formula  space group  system  functional  result  observed
Al1 In1 N2  #166  -  PBE  calculated Eg 1.95 eV  Al0.5In0.5N (alloy, wurtzite, P63mc): optical gap = 2.56 eV (film, sputtered on sapphire, degenerate n-type 10^20-10^21 cm-3, Burstein-Moss shifted)
Cd2 Te3 Zn1  #119  -  PBEsol  bulk modulus K 44 GPa  -
Al1 B1 Ga2 N4  #111  +1.5% biaxial strain in the (001) plane  PBE  calculated lowest direct bandgap 2.955 eV  -
copper (Cu)  -  at 4.5 GPa  PBEsol  bulk modulus K 187 GPa  Cu (Fm-3m) at ambient pressure: bulk modulus = 137.1 GPa (300 K, ultrasonic pulse-echo)
Al2 Ga1 P1 Sb2  #8  -  PBEsol  harmonic mean of the directional hole effective masses 0.172 m₀; G_Hill 34.28 GPa; modulus of elasticity (Hill average) 86.86 GPa; Poisson's ratio (Voigt–Reuss–Hill average) 0.267; empirically predicted hardness HV 5.177 GPa  -
L12 Ni3Ge  -  +2.4% uniaxial strain along [111]  PBE  volume per atom 11.6 Å^3/atom  -
As2 B1 Ga1  #160  -1.5% biaxial strain in the (0001) plane  r²SCAN  energy difference ΔE with respect to the unstrained lattice 5.553 meV per atom; average in-plane normal stress (+ tensile, − compressive) -3.380 GPa  -
epsilon-tantalum nitride  #189  -  vdW-DF-cx  volume per atom 11.3 Å^3/atom  volume = 11.34 Å³/atom (diffraction)
rutile germanium dioxide  #136  -3.6% biaxial strain in the (001) plane, other dimensions held  PBE  energy difference ΔE with respect to the unstrained lattice 34.51 meV per atom; average in-plane normal stress (+ tensile, − compressive) -17.16 GPa  -
lanthanum aluminum germanide (LaAlGe)  #109  +2.4% biaxial strain in the (001) plane  PET-OMAD-S (machine-learned potential)  energy difference ΔE with respect to the unstrained lattice 9.211 meV per atom; average in-plane normal stress (+ tensile, − compressive) 2.551 GPa  -
As1 Ga2 P1  #166  -  LDA  D(E) averaged from about 0.2 eV below to about 0.2 eV above EF 0.465 states/eV per atom; mean Fermi speed 8.389 10⁵ m/s  -
Al1 In2 Sb3  #44  -  HSE06@PBE  calculated Eg 0.85 eV  -